[PBE] tetragonal SrRuO3 in I4/mcm, No. 140: mean atomic volume = 12 Å³/atom; vs experiment: SrRuO3 (Pnma): volume = 12.08 Å³/atom (diffraction)
[PET-OMAD-S (machine-learned potential)] SnPbSeS in I-4m2: mean atomic volume = 26 Å³/atom
[PBEsol] Zn6Te2SSe3 in C2, No. 5: mean atomic volume = 24 Å³/atom
[PBEsol] wurtzite MgSe in P63mc: mean atomic volume = 26 Å³/atom
[PBE] Ti3Pt2NiGe3 in I-4m2: mean atomic volume = 17 Å³/atom
[PET-OMAD-S+D3(BJ) (machine-learned potential)] zinc-blende CdS: mean atomic volume = 24 Å³/atom; vs experiment: volume = 24.81 Å³/atom (diffraction)
[PBEsol] Fe-Co-Pd compound Fe2CoPd in Pmma, No. 51: mean atomic volume = 12 Å³/atom
[PBEsol] thorium germanide ThGe2 in I41/amd, No. 141: mean atomic volume = 22 Å³/atom